Calculated properties

## Pd2Si (P-62m)
LAK results
longitudinal sound speed: 4.92 km s⁻¹
shear wave velocity: 2.19 km s⁻¹
T_Debye: 287 K
observed: Debye temperature = 337 K (calorimetric, low-temperature specific heat)

## LiAlSi2O6 (C2/c)
RPBE results
bulk elastic modulus: 117 GPa
observed: bulk modulus = 145 GPa (resonant ultrasound spectroscopy)

## rhombohedral Ni3S2
DFT (PBE) results
spin moment at the Ni site: 0.00 Bohr magnetons

## Bi2MnTe4 (R-3m)
revPBE results
remark: it relaxed far from the starting structure; in its own antiferromagnetic order
total magnetic moment per atom: 0.0 μ_B/atom